First-principles data

orthorhombic Co2 Ni1 Si6 [Immm, No. 71], at 20 GPa; PBE; longest Ni bond length in the first coordination shell 2.275 Å; volume change -8.919 %
Mo2 S5 Se3 W2, sheet; PBE; formation energy per atom -0.77 eV atom⁻¹
monoclinic Ge1 O4 Si1 [C2, No. 5]; PBE0; calculated lowest direct bandgap 6.700 eV
spinel MgNi2O4, no spin; LDA (remark: doubtful); near-Fermi-level density of states (DOS, window half-width ≈ 0.4 eV) 0.889 states/eV per atom
tetragonal Al2 Co1 Ru1 [P4/mmm, No. 123]; PBE; atomic volume 12.7 A^3/atom
cubic Fe4 La1 P12 [Im-3, No. 204]; PET-OMAD-S (machine-learned potential); atomic volume 13.7 A^3/atom [experiment: volume 14.13 Å³/atom (diffraction)]
Mg3Al2N4 [C2/c], +1% biaxial strain in the (100) plane; HSE06@PBE; calculated band gap 3.81 eV
cubic SrTiO3 [Pm-3m], at 12 GPa; PBE; atomic volume 11.5 A^3/atom [experiment: SrTiO3 (Pm-3m) at ambient pressure: volume 11.91 Å³/atom (diffraction)]